{"compound": "AuAsS", "space_group": "No. 8", "method": "rVV10", "lowest optical-branch frequency at the BZ center (negative for an imaginary mode) [cm⁻¹]": 64.39}
{"compound": "K2TlPBr6", "space_group": "No. 148", "method": "r2SCAN", "calculated density [g/cc]": 3.631, "⟨dNN⟩ [angstrom]": 2.800, "length of lattice vector a [angstrom]": 7.638, "c [angstrom]": 21.53, "mean distance d_avg of the 6 nearest atoms from the K site [angstrom]": 3.365}
{"compound": "In2Te", "space_group": "No. 12", "method": "PBEsol", "average volume per atom [Å3/atom]": 29}
{"compound": "Ti2Cr", "space_group": "Cmcm", "system": "+2.4% uniaxial strain along [010]", "method": "HISS", "lowest optical-branch frequency at the BZ center (negative for an imaginary mode) [cm⁻¹]": 59.13}
{"compound": "CaCu2SiS4", "space_group": "No. 121", "system": "-0.8% uniaxial strain along [100]", "method": "PBEsol", "remark": "without LO-TO splitting", "highest Γ-point phonon frequency [cm⁻¹]": 512}
{"compound": "Bi-I", "system": "-0.8% biaxial strain in the (11-20) plane", "method": "r2SCAN", "remark": "without LO-TO splitting", "highest Γ-point phonon frequency [cm⁻¹]": 113, "measured": "unstrained Bi (rhombohedral, R-3m): highest zone-centre phonon 90 cm⁻¹ (single crystal, 300 K, Raman scattering)"}
{"compound": "Sn3CdO4", "space_group": "Amm2", "method": "LDA", "remark": "doubtful: it includes the strain energy of another functional's geometry", "formation energy from the elements [eV atom⁻¹]": -1.4}
{"compound": "BaSnSSe", "space_group": "Pmm2", "method": "PBEsol", "hole effective mass (harmonic mean over directions) [m0]": 0.144}
{"compound": "Zn2GeO4", "space_group": "I-42m", "system": "on the lattice of Zn2SiO4", "method": "PET-OMat-S (machine-learned potential)", "remark": "without LO-TO splitting", "highest Γ-point phonon frequency [cm⁻¹]": 724, "measured": "unstrained Zn2GeO4 (R-3): highest zone-centre phonon 802 cm⁻¹ (micro-Raman)"}
{"compound": "wurtzite GaAs", "space_group": "P63mc", "method": "PET-OMAD-S (machine-learned potential)", "Voigt–Reuss–Hill shear modulus [GPa]": 36.73, "polycrystalline Young's modulus (Hill) [GPa]": 92.73, "elastic stiffness constant C11 [GPa]": 118.2, "elastic stiffness constant C12 [GPa]": 47.29, "elastic stiffness constant C13 [GPa]": 27.87, "elastic stiffness constant C33 [GPa]": 142.7, "measured": "GaAs (F-43m): shear modulus 46.6 GPa, Young's modulus 119 GPa (single crystal)"}
{"compound": "Mo5RhAl2", "space_group": "No. 115", "method": "SevenNet-0 (machine-learned potential)", "Voigt–Reuss–Hill shear modulus [GPa]": 75.69, "polycrystalline Young's modulus (Hill) [GPa]": 205.2, "elastic stiffness constant C11 [GPa]": 391.3, "elastic stiffness constant C12 [GPa]": 168.3, "elastic stiffness constant C13 [GPa]": 144.0, "elastic stiffness constant C33 [GPa]": 434.4}
{"compound": "ScHf4Ti", "space_group": "Amm2", "method": "HSE06", "density of states within about 0.4 eV of the Fermi energy [states/eV per atom]": 0.559, "Voigt–Reuss–Hill shear modulus [GPa]": 65.40, "polycrystalline Young's modulus (Hill) [GPa]": 161.3, "Γ-point frequency of the computational cell's topmost phonon branch [cm⁻¹]": 237.1, "ΔE_mix vs. P-62m ScTi5 and P-62m ScHf5 [meV/atom]": 20.99, "Poisson's ratio (Hill)": 0.233}
{"compound": "CoSnSi", "space_group": "No. 11", "method": "HSE06", "lowest optical-branch frequency at the BZ center (negative for an imaginary mode) [cm⁻¹]": 94.31}
{"compound": "zinc blende AlP", "system": "+1% uniaxial strain along [110]", "method": "PBEsol", "remark": "without LO-TO splitting", "highest Γ-point phonon frequency [cm⁻¹]": 434, "measured": "unstrained AlP (zincblende, F-43m): zone-centre TO phonon 54.5 meV, or 440 cm⁻¹"}
{"compound": "MnVF6", "space_group": "No. 148", "method": "PBEsol+SOC", "net spin moment [μB per atom]": 0.7}
{"compound": "KBC", "space_group": "No. 187", "method": "r2SCAN", "remark": "without LO-TO splitting", "highest Γ-point phonon frequency [cm⁻¹]": 997}
{"compound": "Zn3WN4", "space_group": "No. 121", "method": "PBEsol", "average volume per atom [Å3/atom]": 12}
{"compound": "LuCoIrGe2", "space_group": "No. 119", "system": "+1.5% biaxial strain in the (001) plane", "method": "r2SCAN", "lowest optical-branch frequency at the BZ center (negative for an imaginary mode) [cm⁻¹]": 86.41}
{"compound": "ZrIrCuAl", "space_group": "No. 216", "method": "HSE12s", "density of states within about 0.2 eV of the Fermi energy [states/eV per atom]": 0.631, "average Fermi velocity [10⁵ m/s]": 3.957, "Voigt–Reuss–Hill shear modulus [GPa]": 40.11, "polycrystalline Young's modulus (Hill) [GPa]": 111.9, "elastic stiffness constant C11 [GPa]": 220.9, "elastic stiffness constant C12 [GPa]": 156.2}
{"compound": "VZr2Se6", "space_group": "P-31m", "method": "PBEsol+DMFT", "maximum dynamically screened moment of a d shell in the paramagnetic state [Bohr magnetons]": 1.307, "max. d-shell μ_inst [Bohr magnetons]": 2.080, "mass enhancement factor": 2.075}
{"compound": "Sc2TiN3", "space_group": "I4/mmm", "method": "HSE06", "average volume per atom [Å3/atom]": 11}
{"compound": "LuCuSn", "space_group": "No. 194", "method": "HSE06", "remark": "without LO-TO splitting", "highest Γ-point phonon frequency [cm⁻¹]": 207}
{"compound": "InGa4AlNP5", "space_group": "No. 8", "method": "PBEsol", "Voigt–Reuss–Hill shear modulus [GPa]": 50.38, "polycrystalline Young's modulus (Hill) [GPa]": 127.3, "Γ-point frequency of the computational cell's topmost phonon branch [cm⁻¹]": 549.0, "ΔE_mix vs. Cm In5AlNP5 and Cm Ga5AlNP5 [meV/atom]": -37.70, "Poisson's ratio (Hill)": 0.264, "theoretical Vickers hardness (Hv, empirical model) [GPa]": 7.607}
{"compound": "Nb10MnRe", "space_group": "No. 139", "method": "MS0", "density of states within about 0.4 eV of the Fermi energy [states/eV per atom]": 0.923}
{"compound": "ZrSe", "space_group": "No. 194", "method": "r2SCAN", "remark": "doubtful", "average Fermi velocity [10⁵ m/s]": 3.817}
{"compound": "ZrIrZnIn", "space_group": "No. 216", "system": "+2% uniaxial strain along [110]", "method": "HSE06", "remark": "without LO-TO splitting", "highest Γ-point phonon frequency [cm⁻¹]": 207}
{"compound": "SrMgAu2Sn2", "space_group": "No. 164", "method": "optPBE-vdW", "calculated band gap Eg [eV]": 0.0}
{"compound": "Mn4Fe2SiGe5", "space_group": "Immm", "method": "SevenNet-0 (machine-learned potential)", "Voigt–Reuss–Hill shear modulus [GPa]": 40.19, "polycrystalline Young's modulus (Hill) [GPa]": 109.6, "Γ-point frequency of the computational cell's topmost phonon branch [cm⁻¹]": 316.5, "ΔE_mix vs. Cmmm Mn2FeGe3 and Cmmm Mn2FeSi3 [meV/atom]": 5.677, "Poisson's ratio (Hill)": 0.363, "longitudinal wave speed cL in a polycrystal [km s⁻¹]": 5.272}
{"compound": "Ga4AlSb4As", "space_group": "No. 44", "method": "PBEsol", "formation energy from the elements [eV atom⁻¹]": -0.1}
{"compound": "ZnInGaTe2S2", "space_group": "No. 1", "method": "HSE06", "calculated density [g/cc]": 4.909, "⟨dNN⟩ [angstrom]": 2.436, "length of lattice vector a [angstrom]": 5.588, "b [angstrom]": 5.824, "c [angstrom]": 7.021, "average distance d_avg from Te to the 3 nearest atoms [angstrom]": 2.696}
{"compound": "Ru5Ir", "space_group": "No. 189", "method": "PET-MAD-S 1.6 (machine-learned potential)", "formation energy from the elements [eV atom⁻¹]": 0.0}
{"compound": "CV2", "space_group": "P-3m1", "system": "-1.2% uniaxial strain along [11-20]", "method": "HSE06", "density of states within about 0.2 eV of the Fermi energy [states/eV per atom]": 0.259, "energy relative to the unstrained structure [meV/atom]": 0.620, "longitudinal stress in uniaxial tension (+) or compression (−) [GPa]": -3.017}